La11Ni4Ge6 (C2/m): calculated and measured properties

Volume
- calculated, r2SCAN: 26.42 Å³/atom
- experiment: 26.52 Å³/atom (diffraction)